First-principles data

When ordered Mg0.4Hg0.4Zn0.2S (space group #160) (-0.75% biaxial strain in the (11-20) plane) is calculated with DFT-PBEsol, the strain energy Es is 0.743 meV per atom and the mean biaxial stress (tension positive) is -0.688 GPa.

We ran DFT-r2SCAN on HfNYZr2 (space group #123) and found that its D(E) averaged from about 0.2 eV below to about 0.2 eV above EF is 0.937 states/eV per atom, its direction-averaged Drude plasma frequency is 3.895 eV, its ħω_p,ab is 4.066 eV, its intraband plasma energy for polarisation parallel to the c axis is 3.529 eV, its mean ρ0 × λ over crystal directions is 11.77 10⁻¹⁶ Ω m² and its resistivity–mean free path product in the basal plane is 10.61 10⁻¹⁶ Ω m².

When Br2Cl4Cs2Po (space group #139) is calculated with DFT-HSE06, the calculated bandgap is 3.63 eV.

When ScAu4In (space group Cmmm) (on the lattice of YAu4In) is calculated with r2SCAN+SOC, the D(E) averaged from about 0.2 eV below to about 0.2 eV above EF is 0.346 states/eV per atom.

When Ca2Ni3Si6Sr (space group #12) is calculated with DFT-r2SCAN, the atomic volume is 17.9 A^3/atom.

When Hf2N4NbTi (space group #156) is calculated with AM05, the D(E) averaged from about 0.2 eV below to about 0.2 eV above EF is 0.387 states/eV per atom.

When MnScAlS2Se2 (space group P1) is calculated with DFT-r2SCAN, the highest Γ-point phonon frequency of the simulation cell is 420.4 1/cm and the largest on-site spin moment is 4.364 μ_B.

We ran PET-OMAD-S+D3(BJ) (machine-learned potential) on BaMgPH (space group P63mc) (-2% biaxial strain in the (0001) plane) and found that its strain energy Es is 5.794 meV per atom and its mean biaxial stress (tension positive) is -2.383 GPa.

We ran AM05 on AgCuPtSb (space group #216) and found that its calculated bandgap is 0.00 eV.

When CuLaSb (space group #109) is calculated with r2SCAN+rVV10+SOC, the D(E) averaged from about 0.2 eV below to about 0.2 eV above EF is 0.642 states/eV per atom.

When BaPbW2O6 (space group Fm-3m) is calculated with MS0, the D(E) averaged from about 0.4 eV below to about 0.4 eV above EF is 0.382 states/eV per atom.

When LuN3Zr2 (space group #139) is calculated with r2SCAN+SOC, the enthalpy of formation is -2.00 eV atom⁻¹.

When ordered Mg0.5Cd0.25Zn0.25O (space group #99) (-3% biaxial strain in the (001) plane) is calculated with MACE-MPA-0+D3(BJ) (machine-learned potential), the atomic volume is 10.8 A^3/atom.

We ran BEEF-vdW on zinc-blende indium antimonide (space group #216) (+1.2% uniaxial strain along [001]) and found that its atomic volume is 37.6 A^3/atom. In experiments on unstrained InSb (F-43m), the volume is 34.12 Å³/atom (diffraction).

We ran PET-OMat-S (machine-learned potential) on Al3P2As (space group I-4m2) (-0.5% biaxial strain in the (110) plane) and found that its strain energy Es is 0.420 meV per atom and its mean biaxial stress (tension positive) is -0.614 GPa.

When GaPtSc (space group #194) is calculated with DFT-r2SCAN, the frequency of the lowest Γ-point optical mode (negative values denote imaginary frequencies) is 48.94 1/cm.